First-principles data

r²SCAN predicts that BP₃N₆ (P1) has a ρ of 3.14 g/cm³, a ΔE vs. competing phases of 60 meV per atom and a cohesive energy of the solid of 5.06 eV per atom.

GGA-PBE gives Y2Pt2Bi (P4/mbm) a heat of formation of -1.1 eV per atom.

r²SCAN gives Rb₃Ag₃Sb₂ (R3̄m) a ρ of 5.02 g/cm³, a ΔE vs. competing phases of -30 meV per atom and a cohesive energy of the solid of 2.41 eV per atom.

GGA-PBE gives La2GeI2 (P-3m1) a heat of formation of -1.3 eV per atom.

GGA-PBE gives KSi2O2F5 (C2) a heat of formation of -3.0 eV per atom.

HSE gives KPbO₂F (P4/mbm) a theoretical band gap of 0.6 eV.

r²SCAN gives K₂NaRhF₆ (Cc) a cell volume per atom of 16 A^3/atom. When K2NaRhF6 (Fm-3m) is measured, the volume is 14.62 Å³/atom (diffraction).

r²SCAN gives SrCaTi₂N₄ (P4/nmm) a ΔE vs. competing phases of 5 meV per atom.